{"formula": "Mg15Hf48GeN16", "sg": "Fmm2", "xc": "DFT (PBEsol)", "theoretical density [g cm⁻³]": 11.07, "energy relative to competing phases [meV atom⁻¹]": 95, "density of states at the Fermi energy [per eV per atom]": 0.57}
{"formula": "AgZn2InS4", "sg": "I-42m", "experiment": "Ag0.5In0.5ZnS2 (alloy): optical gap 1.95 eV (solid solution of ZnS and AgInS2)", "xc": "HSE06 hybrid DFT", "calculated direct band gap [eV]": 2.18, "calculated SOC-corrected band gap [eV]": 2.17, "theoretical density [g cm⁻³]": 4.50, "energy relative to competing phases [meV atom⁻¹]": 17}
{"formula": "Li2AgAl (110) surface", "sg": "F-43m", "case": "slab: large", "xc": "r2SCAN meta-GGA", "r2SCAN E_ad(H2O) [eV]": -0.84, "r2SCAN E_ad(NH3) [eV]": -0.75, "r²SCAN relative adsorption energy ΔΔE_ads(H2O − NH3) [eV]": -0.088}
{"formula": "Ti9C2O4 (10-10) surface", "sg": "P-3c1", "xc": "r2SCAN meta-GGA", "workfunction [eV]": 3.26}
{"formula": "CoSnF6", "sg": "R-3", "case": "(01-12) surface", "xc": "HSE06, as a correction to r2SCAN+rVV10", "HSE06 ionization potential [eV]": 9.00, "electron affinity χ of the lowest-energy surface calculated with HSE06 [eV]": 4.92}
{"formula": "Hf2Ta2C3 (31-1) surface", "sg": "C2/m", "xc": "r2SCAN meta-GGA", "remark": "on (31−1), next to Hf and Ta", "r2SCAN final-state (FS) energy of H2O split into neighbouring adsorbates [eV]": -2.26}
{"formula": "SrMn7O12", "sg": "Im-3", "case": "neutral V_O center, O-rich growth conditions", "xc": "r2SCAN meta-GGA", "defect formation energy [eV]": 3.84}
{"formula": "YMg2Si2", "sg": "P-3m1", "xc": "r2SCAN meta-GGA", "mean E_vac for a set of vacancies [eV]": 0.88}
{"formula": "Cr7Tc", "sg": "R-3m", "xc": "r2SCAN meta-GGA", "bulk modulus B_0 [GPa]": 137}
{"formula": "Cd5TeSe4", "sg": "P3m1", "case": "interstitial B", "xc": "r2SCAN+rVV10", "remark": "may include the filling of a band, for that concentration alone", "E_b of one added B atom [eV]": -3.70}
{"formula": "La9In4 (121) surface", "sg": "I4/m", "xc": "r2SCAN meta-GGA", "γ_surf [J/m²]": 0.87}
{"formula": "CaHfN2", "sg": "R-3m", "xc": "HSE06 hybrid DFT", "remark": "or more", "minimum vertical separation between the two lowest conduction bands near the CBM (HSE06) [eV]": 3}
{"formula": "Na2Cu4In3 (001) surface", "sg": "C2/m", "xc": "r2SCAN meta-GGA", "remark": "perhaps lowered by a distortion", "γ_surf [J/m²]": 0.34}
{"formula": "Dy3Lu2Te7", "sg": "C2/m", "xc": "r2SCAN meta-GGA", "cell volume per atom [Å³ per atom]": 31.3}
{"formula": "AgSb2Te4", "sg": "R-3m", "xc": "r2SCAN+D4", "modulus of elasticity in shear [GPa]": 15, "elastic modulus (E) [GPa]": 39}
{"formula": "Tb6FeBi2", "sg": "P-62m", "xc": "r2SCAN meta-GGA", "formation enthalpy [eV atom⁻¹]": -0.52}
{"formula": "Ta2N", "sg": "P-31m", "case": "(10-10) surface", "xc": "r2SCAN+rVV10", "γ_surf [J/m²]": 3.37}
{"formula": "In2Ga3P3Te3", "sg": "Cm", "xc": "HSE06 hybrid DFT", "calculated band-gap energy [eV]": 1.39}
{"formula": "fergusonite yttrium niobate (010) surface", "xc": "the study of adsorption in HSE06 (starting from r2SCAN's structures)", "ΔE_ads(OH) at the HSE06 level [eV]": 2.26}
{"formula": "Mg3RuO6 (10-10) surface", "sg": "R-3", "xc": "r2SCAN meta-GGA", "workfunction [eV]": 5.95}
{"formula": "LaMnGe2", "sg": "P21/m", "xc": "r2SCAN meta-GGA", "maximum local magnetic moment [μ_B]": 3.49, "net magnetization [T]": 0.00, "Fermi-level spin polarization magnitude [%]": 0.00, "E(lowest non-FM order) − E(FM) [meV per magnetic atom]": -57}
{"formula": "2H-tungsten diselenide", "experiment": "volume 20.26 Å³/atom (diffraction)", "xc": "r2SCAN+rVV10", "cell volume per atom [Å³ per atom]": 20.7}
{"formula": "Y2Cd3In3", "sg": "Pmmm", "xc": "DFT (PBEsol)", "theoretical density [g cm⁻³]": 7.75, "energy relative to competing phases [meV atom⁻¹]": 3, "density of states at the Fermi energy [per eV per atom]": 0.46}
{"formula": "Ba24FeZr5O36", "sg": "P1", "case": "(11-1) surface", "xc": "r2SCAN meta-GGA", "γ_surf [J/m²]": 0.72}